* cubic NiCr2O4: rigid-ion Morse (force field) volume 10.5 Å^3/atom; vs measured: volume = 10.24 Å³/atom (302 K, diffraction)